DFT results

According to PBEsol, alpha-ZnP$_{2}$ [P4$_{3}$2$_{1}$2, No. 96] ((001) biaxial strain, ε = +1%) has a wavenumber of the lowest-lying optical phonon at the Brillouin zone centre (negative if imaginary) of 57.82 1/cm, a one-third of the trace of the high-frequency dielectric tensor of 10.30 and a long-wavelength index of refraction (isotropic average) of 3.209. As measured, unstrained ZnP2 (P41212) has a refractive index of 3.28 (single crystal, at 632.8 nm, in the basal plane, 293 K).
At the PBEsol level, Mg2V2O7 [P-1] (-0.8% uniaxial strain along [100]) shows a wavenumber of the lowest-lying optical phonon at the Brillouin zone centre (negative if imaginary) of 67.57 1/cm, a one-third of the trace of the high-frequency dielectric tensor of 4.043 and a long-wavelength index of refraction (isotropic average) of 2.011.
According to SevenNet-0 (machine-learned potential), orthorhombic SrYAgSeTe$_{2}$ [Cmcm, No. 63] has a Voigt–Reuss–Hill shear modulus of 15.64 GPa, a Young's modulus (Voigt–Reuss–Hill average) of 41.61 GPa, a highest Gamma-point phonon wavenumber of the calculated cell of 142.3 1/cm, a Poisson's ratio (Hill) of 0.331, a v$_{L}$ (polycrystal) of 3.248 km/s and a shear sound speed (polycrystalline) of 1.634 km/s.
At the PET-MAD-S 1.6 (machine-learned potential) level, monoclinic RuPSe [P2$_{1}$/c, No. 14] (at a pressure of 9 GPa) shows a wavenumber of the lowest-lying optical phonon at the Brillouin zone centre (negative if imaginary) of 133.5 1/cm.